Calculated properties

beta-gallium monosulfide, 2D form, 2L by PBE+D4 -> cleavage energy E_cl 0.36 J/m²
RuCo3Al4 (P4/mmm), (110) surface plane, d_slab = 8.1 Å by PBEsol -> E_surf 2.46 J/m²
Ru3RhCo2Al6 (P2/m) by PBEsol -> cell volume per atom 12.6 A^3/atom
IrAuIn4 (R-3m), (11-20) surface plane, d_slab = 6.9 Å by PBE -> average distance from each atom to its closest neighbor 2.744 Å, slab thickness between the outermost nuclei 5.084 Å, shortest interatomic contact 2.699 Å
Ag3NbS4 (P-43m) by PET-OMAD-S (machine-learned potential) -> cell volume per atom 26.4 A^3/atom
In3GaAs2Sb2 (R3m), neutral vacant Ga site, vs. pure elements, 32 atoms/cell by AM05 (remark: doubtful: it includes the strain energy of another functional's geometry) -> defect formation enthalpy ΔH_f 2.53 eV
CdBe4S3Se2 (R3m), (11-20) surface plane, d_slab = 7.2 Å by LAK -> theoretical band gap 3.24 eV
ZrMoTe4 (P21/m), neutral vacant Zr site, vs. pure elements, 24 atoms/cell by rVV10 -> defect formation enthalpy ΔH_f 3.79 eV
zinc-blende cadmium(II) sulfide (F-43m), (110) surface plane, d_slab = 16.8 Å by HSE06@PBE -> E_vac − E_CBM 4.48 eV [observed: CdS (P63mc): electron affinity = 4.8 eV (single crystal, photoemission)]
TiTa2NbC4 (P2/m), B substitutional on C (next to 1 Nb, 3 Ta and 2 Ti), 25% B doping by r2SCAN -> average DOS within approximately ±0.4 eV of the Fermi level 0.293 states/eV per atom
Sn6Ge8Si5C (Pm) by LDA -> cell volume per atom 23.1 A^3/atom
RuMoIr2Si8 (P2/m) by PBEsol -> average DOS within approximately ±0.4 eV of the Fermi level 0.379 states/eV per atom
MoWReS5Se, sheet by LDA (remark: doubtful) -> average DOS within approximately ±0.4 eV of the Fermi level 0.453 states/eV per atom
GeSiN2O (Cm), Ga substituting for Si, 1 in 6 by WC (remark: doubtful: it includes the strain energy of another functional's geometry) -> ΔE_sub 3.99 eV
Bi3SbTe6 (Cm), 2D form, number of layers: 1 by PET-OMAD-S+D3(BJ) (machine-learned potential) -> cleavage energy E_cl 0.73 J/m²
SnPtSe4 (Imma) by PBE -> E_form -0.38 eV atom⁻¹
ordered Ge0.5Si0.5O2 (C2), (001) surface plane, d_slab = 19.0 Å by PBEsol -> average distance from each atom to its closest neighbor 1.666 Å, slab thickness between the outermost nuclei 19.28 Å, shortest interatomic contact 1.629 Å
α′-Ag3In (Pm-3m) by BLYP (remark: doubtful: it includes the strain energy of another functional's geometry) -> E_form 0.05 eV atom⁻¹
PbSi3C3Sn (Pm) by PET-OMAD-S (machine-learned potential) -> Debye temperature from elastic constants 294.7 K
2H-aluminum monophosphide, (10-10) surface plane, d_slab = 13.4 Å by PET-MAD-S 1.6 (machine-learned potential) -> E_surf 0.89 J/m²
TaNbP2 (P-6m2), Ti substituting for Ta, 1 in 9 by PBE -> average DOS within approximately ±0.4 eV of the Fermi level 0.301 states/eV per atom
ordered AlP0.75As0.25 (Amm2) by PBEsol -> E_form -0.53 eV atom⁻¹
GaSb (I-4m2), (100) surface, 13.9 Å film by r2SCAN -> average DOS within approximately ±0.2 eV of the Fermi level 0.413 states/eV per atom
SnGeSiN4 (P21/m) by HSE06@PBE -> theoretical minimum vertical band gap 3.343 eV
CsRbClI (R3m), (11-20) surface plane, d_slab = 10.2 Å by LAK -> E_vac − E_CBM 1.48 eV
B20 nickel monosilicide, (001) surface plane, d_slab = 4.5 Å by PET-OMAD-S (machine-learned potential) -> E_surf 1.11 J/m²
MnNiF4 (Cmmm) by PBEsol -> largest on-site spin moment 4.335 Bohr magnetons
GaAlN2 (R-3m), (11-20) surface, 7.3 Å film by PBEsol -> E_surf 2.65 J/m²
MgCdZn2O4 (Amm2), (010) surface plane, d_slab = 11.8 Å by r2SCAN -> E_surf 2.58 J/m²
delta′-dititanium nitride, (001) surface plane, d_slab = 13.2 Å by PET-OMat-S (machine-learned potential) -> E_surf 1.85 J/m²
half-Heusler ScAuSn by LAK (remark: doubtful: it includes the strain energy of another functional's geometry) -> E_form -0.69 eV atom⁻¹
IrCu (R-3m) by vdW-DF-cx -> E_form 0.12 eV atom⁻¹